Simulation summary

Calculations on the (11-20) surface plane of hexagonal VB2 (4.5 Å slab) with PBEsol (remark: doubtful: it includes the strain energy of another functional's geometry) yield a surface energy of 3.67 J/m². Calculations on the (100) surface plane of In3PAsSb (Imm2) (10.9 Å slab) with PBEsol yield an electron affinity of 4.16 eV. With LDA, we obtain for In substituting for Sn in SnGeO4 (Pmn21) (1 in 4) (remark: doubtful) a net spin moment of the cell of 0.115 μB and a largest spin moment on one atom of 0.028 μB. With HSE06, we obtain for Si substituting for Al (site 3 of 3) in GaAl3O6 (R3) (16.7% Si) (remark: doubtful) a net spin moment of the cell of 0.987 μB and a largest spin moment on one atom of 0.438 μB. Calculations on Ti2TaNbO8 (titanium tantalum niobium oxide) (Immm) with optB88-vdW yield a formation energy of -3.27 eV per atom. With PBE, we obtain for Pb2Si4C3Ge3 (Cm) a calculated band gap of 0.00 eV. With HSE06+D3(BJ), we obtain for H4CdZnO4 (P2/m) a calculated widest gap near the Fermi level of 3.769 eV and a calculated gap between filled and empty levels of 3.769 eV. With LDA, we obtain for the (110) surface plane of FeNiB (iron nickel boride) (Fmmm) (3.6 Å slab) a density of states within about 0.2 eV of the Fermi level of 1.029 states/eV per atom, a spin polarisation near the Fermi level of -47.23 % and a largest spin moment on one atom of 2.561 μB. Calculations on a two-dimensional structure of Sn3SSe5 (P31m) (1L) with PBE0@PBE yield a calculated smallest direct gap of 2.680 eV. Measurements on bulk Sn3SSe5 (alloy, P-3m1) find an optical gap of 1.41 eV (300 K, piezoreflectance). Calculations on the (010) surface of Ti2SiGe (C2/m) (3.6 Å film) with PBEsol yield a density of states within about 0.2 eV of the Fermi level of 1.139 states/eV per atom. With HSE06, we obtain for a neutral cerium vacancy (VCe) in Th2CeO6 (thorium cerium oxide) (Immm) (supercell size: 36 atoms) a calculated widest gap near the Fermi level of 2.248 eV, a calculated gap between filled and empty levels of 0.222 eV, a net spin moment of the cell of 4 μB and a largest spin moment on one atom of 0.411 μB. With GFN1-xTB (tight binding), we obtain for a neutral sulfur vacancy (VS) (next to 3 Mo) in WMoS2Se2 (P3m1) (supercell size: 24 atoms) a calculated widest gap near the Fermi level of 0.450 eV and a calculated gap between filled and empty levels of 0.450 eV. As measured, WMoS2Se2 (alloy, P63/mmc) has an optical gap of 1.74 eV (nanostructure, UV-Vis absorbance). Calculations on a neutral cobalt-on-silicon antisite (CoSi) (next to 3 Co, 6 Si and 1 Ti) in TiCoNiSi6 (titanium cobalt nickel silicide) (P3m1) (36-atom supercell, referenced to the pure elements) with AM05 (remark: doubtful: it includes the strain energy of another functional's geometry) yield a formation energy of 1.03 eV. Calculations on Ga3Al2NP4 (Cm) with PBEsol yield a lattice constant a of 6.472 Å, a lattice constant b of 3.737 Å and a lattice constant c of 15.35 Å. With r²SCAN, we obtain for the (010) surface of Sc2Nb2AuAg (Cm) (4.5 Å film) a density of states within about 0.2 eV of the Fermi level of 0.739 states/eV per atom. With r2SCAN+D3(BJ), we obtain for a neutral zinc vacancy (VZn) (site 3 of 3) in HgZnSe2 (mercury zinc selenide) (P3m1) (36-atom supercell, referenced to the pure elements) (remark: doubtful: it includes the strain energy of another functional's geometry) a formation energy of 3.23 eV.